Q: What does phonons at Γ and the response to a field (r2SCAN) give for wurtzite GaN (P63mc)?
A: The AMSET input static dielectric constant ε0 is 9.9 and the effective polar-mode energy Epo is 91 meV.

Task: estimate the DFT-r2SCAN result for Ca4Ti3O10 (Pbca).
Answer: mean atomic volume 11.7 A^3/atom

Q: What does DFT-r2SCAN give for the (101) surface plane of Sr3Sc2Ir2O12 (No. 86)?
A: The γ_surf is 1.32 J m⁻².

Task: estimate the DFT-r2SCAN result for Fe5TiO9 (No. 9).
Answer: calculated density 5.15 g/cm^3, decomposition energy (negative if stable) 18 meV atom⁻¹ and cohesion energy 5.55 eV atom⁻¹

Q: What does DFT-r2SCAN give for HoYRu2B4 (No. 38)?
A: The ΔEf is -0.42 eV atom⁻¹.

Q: What does Boltzmann equation in PET-MAD, on a structure that the potential relaxed and DFT didn't give for B-Nb2O5 (No. 15) (temperature: 300)?
A: The average lattice thermal conductivity at 300 K from the Boltzmann transport equation with a machine-learned potential is 5.23 W/m·K, the maximum directional lattice thermal conductivity κ_lat at T = 300 K (BTE with MLIP force constants) is 6.33 W/m·K, the phonon thermal conductivity κph in the direction where it is lowest, from the Boltzmann equation with an ML potential at 300 K is 4.65 W/m·K, the highest-to-lowest directional ratio of lattice thermal conductivity κl at 300 K obtained by solving the BTE with a machine learning potential (MLP) is 1.36, the directionally averaged lattice thermal conductivity κL of the isotopically pure crystal at 300 K from the phonon BTE with an ML potential is 5.24 W/m·K and the phonon ⟨Γ/ω⟩ at 300 K (MLIP, BTE) is 2.60 %.
In the lab, Nb2O5 (amorphous) shows a thermal conductivity of 1 W/(m K) (film, 298 K, before heating, picosecond thermoreflectance).

Q: What does DFT-r2SCAN give for Ti3Cu (No. 223)?
A: The mean atomic volume is 15.4 A^3/atom.
Experimentally, Ti3Cu (P4/mmm) has a volume of 15.53 Å³/atom (diffraction).

Task: estimate the DFT-HSE06 result for LiTiPtGa (No. 119).
Answer: mean atomic volume 14.4 A^3/atom